Simulation summary

Li$_4$Cl$_3$F (Pm-3m)
functional: HSE06@PBE
calculated band gap: 7.3 eV

rock-salt lithium hydride, at a pressure of 10 GPa
functional: r2SCAN+D3(BJ)
calculated band gap: 3.4 eV

Cs2AgBiCl6 double perovskite (Fm-3m)
functional: SCAN
calculated band gap: 1.9 eV
experiment: band gap = 2.77 eV (cubic double perovskite, powder, optical absorption)

zinc-blende boron nitride
functional: HSE06@PBE
calculated band gap: 5.9 eV
experiment: band gap = 6.4 eV (zincblende, 300 K, indirect)

TaRuNiAl (P4mm)
functional: r²SCAN
calculated band gap: 0.0 eV

L12 TaCo$_3$ (Pm-3m)
functional: TPSS
calculated band gap: 0.0 eV

TaMoN (P3m1)
functional: WC
calculated band gap: 0.0 eV

zinc-blende ZnSe (F-43m)
functional: TPSS
calculated band gap: 1.5 eV
experiment: band gap = 2.7 eV (bulk)

PdTi (P4/mmm), on the lattice of PdCd
functional: GGA-PBEsol
calculated band gap: 0.0 eV

AlInP$_2$ (P-4m2)
functional: B3PW91
calculated band gap: 2.8 eV
experiment: In0.5Al0.5P (zincblende random alloy, F-43m): smallest direct gap = 2.6 eV (film, low-temperature optical absorption)

CuAu-ordered GaAlAs$_2$ (P-4m2), uniaxially strained by -0.8% along [001]
functional: HSE06@PBE
calculated band gap: 1.7 eV

HgAl$_2$Se$_4$ (I-4), cell parameters taken from HgAl$_2$S$_4$
functional: HSE06@PBE
calculated band gap: 2.6 eV